DFT results

iron aluminum carbide (Fe6Al2C) (space group Fm-3m) | DFT (r2SCAN) | theoretical bandgap: 0.00 eV
CdI2Cl3 (space group P-1), (100) surface | r2SCAN+rVV10 | surface energy per unit area: 0.23 J/m2
Y2C3Sb (space group R-3m) | r2SCAN+rVV10 | total magnetic moment per atom: 0.00 μB per atom
zinc aluminum selenide (ZnAl2Se4) (space group P-3m1) | DFT (r2SCAN) | cell volume per atom: 22.3 Å³ per atom [observed: ZnAl2Se4 (I-4): volume 23.58 Å³/atom (diffraction)]
copper magnesium rhodium oxide (Cu7MgRh6O14) (space group R-3) | DFT (r2SCAN) | density: 6.70 g/cm³ | energy relative to the most stable decomposition products: -5 meV per atom | E_coh: 4.58 eV/atom | density of states at the Fermi level: 0.37 per eV per atom
L10 NiCu (space group P4/mmm) | DFT (PBEsol) | density: 9.42 g/cm³ | density of states at the Fermi level: 1.08 per eV per atom
Ti2Nb7WSe14S2 (space group P-6m2) | r2SCAN+rVV10 | G-modulus: 55 GPa | modulus of elasticity in tension: 133 GPa
yttrium iron cobalt boride (Y4Fe3CoB4) (space group P-42m) | DFT (r2SCAN) (remark: the magnetic order is undecided) | maximum local magnetic moment: 1.86 μ_B | net magnetization: 0.31 T | modulus of the electron spin polarization P(EF): 29 % | energy of the lowest non-ferromagnetic order relative to the ferromagnetic state: 0.0 meV per magnetic atom
nickel palladium fluoride (NiPdF4) (space group I41/a) | r2SCAN+U | maximum local magnetic moment: 1.73 μ_B | net magnetization: 0.00 T | energy of the lowest non-ferromagnetic order relative to the ferromagnetic state: -48 meV per magnetic atom
ZnTi2GeS6 (space group Pnma) | r2SCAN+rVV10 | density: 3.58 g/cm³ | energy relative to the most stable decomposition products: 28 meV per atom | E_coh: 4.54 eV/atom | density of states at the Fermi level: 0.07 per eV per atom
Ag12CuAu3Te6S2 (space group R32) | r2SCAN+rVV10 | density: 8.71 g/cm³ | energy relative to the most stable decomposition products: 19 meV per atom | E_coh: 3.20 eV/atom
aluminum titanium sulfide (AlTiS3) (space group Cm) | r2SCAN+rVV10 (remark: the magnetic order is undecided) | maximum local magnetic moment: 0.76 μ_B | net magnetization: 0.03 T | modulus of the electron spin polarization P(EF): 21 % | energy of the lowest non-ferromagnetic order relative to the ferromagnetic state: 0.0 meV per magnetic atom
SbS2F6 (space group P-1) | r2SCAN+rVV10 | density: 3.74 g/cm³ | energy relative to the most stable decomposition products: -8 meV per atom | E_coh: 3.47 eV/atom
SrCaSi (space group Pnma), (301) surface | DFT (r2SCAN) | surface energy per unit area: 0.56 J/m2
chromium ruthenium oxide (CrRuO5) (space group P4/n) | HSE06+D3 | cell volume per atom: 11.2 Å³ per atom
rock-salt CsF (space group Fm-3m) | DFT (r2SCAN) | compression modulus: 26 GPa [observed: bulk modulus 25 GPa]
Sc2TeSe (space group R3m) | DFT (r2SCAN) | total magnetic moment per atom: 0.00 μB per atom
lithium calcium nickel oxide (LiCa6Ni3O12) (space group C2) | DFT (r2SCAN) | G-modulus: 45 GPa | modulus of elasticity in tension: 121 GPa
manganese indium fluoride (Mn2InF5) (space group P21) | r2SCAN+U | ΔHf: -2.59 eV/atom
yttrium gallium oxide (Y3GaO6) (space group R-3) | r2SCAN+U | ΔHf: -3.49 eV/atom
La3MoO6 (space group C2/m) | DFT (r2SCAN) | cell volume per atom: 16.8 Å³ per atom
intermetallic ZrTi2Co (space group Cmcm) | DFT (PBEsol) | cell volume per atom: 16.3 Å³ per atom
Ge2Se5 (space group I4/mcm) | r2SCAN+rVV10 | cell volume per atom: 25.1 Å³ per atom
lithium zirconium nitride (LiZr2N3) (space group P-3m1) | hybrid DFT (HSE06) | theoretical Eg^dir: 3.48 eV | density: 5.45 g/cm³ | energy relative to the most stable decomposition products: 48 meV per atom